GGA-PBEsol gives the (100) surface of CrMn<sub>2</sub>Se<sub>3</sub> (Immm, no. 71) (7.4 Å film) a work function of 4.22 eV.
GGA-PBE gives the (010) surface of CdZn<sub>2</sub>SSe<sub>2</sub> (Cm, no. 8) (8.1 Å film) an electron affinity of 4.05 eV.
GGA-PBE predicts that GeC7 (Amm2) (remark: doubtful) has a calculated band gap of 1.01 eV.
GGA-PBEsol predicts that an O<sub>F</sub> center in Cs<sub>2</sub>TiF<sub>6</sub> (cesium hexafluorotitanate) (P-3m1, no. 164) (8.33% O) (remark: doubtful) has a lattice constant a of 6.188 Å and a lattice constant c of 4.991 Å.
GGA-PBE predicts that PtCuAl<sub>3</sub> (P3m1, no. 156) has a formation energy of -0.60 eV/atom.
When GaTe (P63/mmc) is measured, the smallest direct gap is 1.45 eV (film, optical transmission). HSE06@PBE gives epsilon-GaTe (P-6m2) a calculated smallest direct gap of 1.048 eV.
Experimentally, Na2SrV4O12 (P4/nbm) has a volume of 14.77 Å³/atom (diffraction). PET-OMAD-S+D3(BJ) (machine-learned potential) gives Na<sub>2</sub>SrV<sub>4</sub>O<sub>12</sub> (P4/nbm, no. 125) a volume of 14.0 Å³/atom.
Experiment gives BN (hexagonal (h-BN), P63/mmc) a smallest direct gap of 6.45 eV (film, doped, 300 K, photocurrent excitation spectroscopy). GGA-PBEsol gives the (110) surface of c-boron nitride (12.8 Å film) a calculated smallest direct gap of 2.933 eV.
r2SCAN meta-GGA predicts that the (11-20) surface of Cd<sub>2</sub>HgSeTe<sub>2</sub> (P3m1, no. 156) (9.0 Å film) has a surface energy of 0.21 J/m2.
GGA-PBEsol gives the (11-20) surface of CoCuSi<sub>4</sub> (R-3m, no. 166) (3.8 Å film) (remark: doubtful) a density of states within about 0.2 eV of the Fermi level of 0.391 states/eV per atom.
GGA-PBE gives a slab model of the (001) surface of PdAu<sub>2</sub> (about 12 Å thick) a density of states within about 0.2 eV of the Fermi level of 0.432 states/eV per atom.
Stillinger-Weber (force field) predicts that Zn<sub>5</sub>SeTe<sub>4</sub> (R3m, no. 160) (remark: without LO-TO splitting) has a highest zone-center phonon frequency of 305 cm-1.